compound	symmetry	system	functional	remark	result	expt.
ordered W0.5Mo0.5	Cmmm, No. 65	-1% isotropic strain within the (010) plane	DFT-PBE	-	lowest optical phonon frequency at Γ (imaginary shown as negative) 147.4 cm^-1	-
Pd2TeSe3	P21	-	DFT-PBEsol	-	smallest first-neighbour distance of selenium 2.542 Å; largest Se–ligand distance in the first coordination shell 2.655 Å	-
ordered Ge0.75Si0.25O2	C2/m, No. 12	-	DFT-PBEsol	-	lattice constant a 8.709 Å; lattice parameter b 5.667 Å; lattice parameter c 4.370 Å; density ρ 5.759 g/cc; mean nearest-neighbor separation 1.824 Å; conventional unit cell angle β 90.20 deg	-
ordered In0.5Ga0.5Se	-	two-dimensional structure, +3% equibiaxial in-plane strain	HSE06@PBE	-	ionization energy 6.16 eV	-
CdMnPI	P3m1, No. 156	-	PET-OMat-S (machine-learned potential)	-	E_form -0.08 eV per atom	-
AlTlAs2	P4/mmm, No. 123	under 4.5 GPa pressure	DFT-PBEsol	-	atomic volume 19.8 Å³ per atom	-
FeNiSi2	P21	-4.5% biaxial strain in the (001) plane	DFT (LDA)	-	calculated band-gap energy 0.00 eV	-
ReMo2NbS8	Imm2, No. 44	+0.75% isotropic strain within the (010) plane	PBE+D3(BJ)	-	energy relative to the unstrained structure 1.505 meV/atom; mean in-plane stress σ∥ (positive = tensile) 2.032 GPa	-
NbBiBa2O6	P4/mmm, No. 123	-	DFT-PBEsol	-	atomic volume 15.6 Å³ per atom	-
indium antimonide	Immm, No. 71	-1% isotropic strain within the (100) plane	DFT-PBE	-	atomic volume 28.1 Å³ per atom	unstrained InSb (F-43m): volume = 33.85 Å³/atom (diffraction)
zinc-blende gallium antimonide	-	+1.5% isotropic strain within the (110) plane	DFT-PBE	-	lowest optical phonon frequency at Γ (imaginary shown as negative) 202.8 cm^-1	-
CsCl-type NiMn	-	-	DFT-r2SCAN	-	density of states N(E) averaged over approximately EF ± 0.2 eV 0.495 states/eV per atom; average band velocity magnitude at EF 4.804 10⁵ m/s; electron spin polarization in an energy window around EF -38.50 %; highest spin magnetic moment among all atomic sites 3.835 μB	-
RhLiO2	Fd-3m, No. 227	-	PBE0@PBE	-	calculated minimum direct energy gap 3.956 eV	-
Ba2TiSnO6	P4/mmm	-2.25% biaxial strain in the (110) plane, other dimensions held	DFT-PBEsol	-	mean nearest-neighbor separation 2.134 Å; smallest first-neighbour distance of titanium 1.908 Å; largest Ti–ligand distance in the first coordination shell 2.011 Å	-
KB2C6	Amm2, No. 38	ε_[010] = +1%, uniaxial	DFT-PBE	-	largest B–ligand distance in the first coordination shell 1.539 Å; mean strain normal to the load axis -0.147 %	-
PtSn3S8	R-3m, No. 166	-	DFT-PBE	-	calculated minimum direct energy gap 1.095 eV	-
TiHfSr3O7	I4mm, No. 107	-1% isotropic strain within the (110) plane	DFT-PBEsol	-	atomic volume 13.5 Å³ per atom	-
MoIn2O6	P-31m, No. 162	-	DFT-PBEsol	-	atomic volume 11.8 Å³ per atom	-
Ga3AlN4	Pm	-0.75% biaxial strain in the (001) plane	PBE+D3(BJ)	-	directional harmonic mean hole mass ⟨1/mh*⟩⁻¹ 0.526 m_e	-
Mo2WTiSe6Te2	Cm, No. 8	-0.5% isotropic strain within the (100) plane	optB88-vdW	-	calculated band-gap energy 0.00 eV	-
Ga3Pb3Ca2	P-4m2, No. 115	-	DFT-PBEsol	-	density ρ 7.811 g/cc; mean nearest-neighbor separation 3.191 Å; lattice constant a 4.561 Å; lattice parameter c 9.307 Å; ⟨dNN⟩ (Ga site, 12-fold coordination) 3.231 Å	-
SnSi3CGe3	Cm, No. 8	-	DFT-r2SCAN	-	lattice constant a 7.673 Å; lattice parameter b 7.606 Å; lattice parameter c 6.502 Å; density ρ 4.632 g/cc; mean nearest-neighbor separation 2.145 Å; conventional unit cell angle β 125.1 deg	-
anhydrite (CaSO4)	Cmcm	-4.5% biaxial strain in the (010) plane	DFT-PBEsol	-	lattice constant a 6.679 Å; lattice parameter b 6.351 Å; lattice parameter c 6.688 Å; density ρ 3.187 g/cc; mean nearest-neighbor separation 1.601 Å; smallest first-neighbour distance of sulfur 1.477 Å	CaSO4 (Cmcm): a = 6.992, b = 6.241, c = 7 Å (diffraction, on the paper's own axes); unstrained CaSO4 (anhydrite, Cmcm): density = 2.98 g/cm³ (from specific gravity)
MnMgGe	P4/nmm, No. 129	ε_[001] = -1.5%, uniaxial	LAK	-	magnetic moment 1.10 μ_B/atom	-
InLiCs2Cl6	R-3m, No. 166	-	MACE-MPA-0 (machine-learned potential)	-	atomic volume 29.6 Å³ per atom	volume = 28.02 Å³/atom (diffraction)
ordered Ge0.3Si0.7	R3m, No. 160	+3% (0001) biaxial strain, out-of-plane dimension fixed	PET-OMat-S (machine-learned potential)	-	energy relative to the unstrained structure 22.63 meV/atom; mean in-plane stress σ∥ (positive = tensile) 5.349 GPa	-
NbTeF2	P4/mmm, No. 123	+2.4% isotropic strain within the (001) plane	DFT-PBEsol	-	atomic volume 23.0 Å³ per atom	-
Ge8SSe3Te4	Pm, No. 6	ε_[010] = +1.6%, uniaxial	rev-vdW-DF2	-	largest S–ligand distance in the first coordination shell 2.577 Å; mean strain normal to the load axis -0.579 %	-
AlNaTe2	I4/mcm, No. 140	-1.5% isotropic strain within the (001) plane	WC	doubtful	directional harmonic mean hole mass ⟨1/mh*⟩⁻¹ 0.462 m_e	-
GeSi11	Cm, No. 8	-0.8% isotropic strain within the (001) plane	GFN1-xTB (tight binding)	-	energy relative to the unstrained structure 1.262 meV/atom; mean in-plane stress σ∥ (positive = tensile) -1.170 GPa	-
tin carbide	P63mc, No. 186	-	WC	-	atomic volume 16.4 Å³ per atom	-
Al3GaAsSb3	Cm, No. 8	-2% isotropic strain within the (100) plane	DFT (LDA)	-	directional harmonic mean hole mass ⟨1/mh*⟩⁻¹ 0.157 m_e; energy relative to the unstrained structure 9.098 meV/atom; mean in-plane stress σ∥ (positive = tensile) -2.780 GPa	-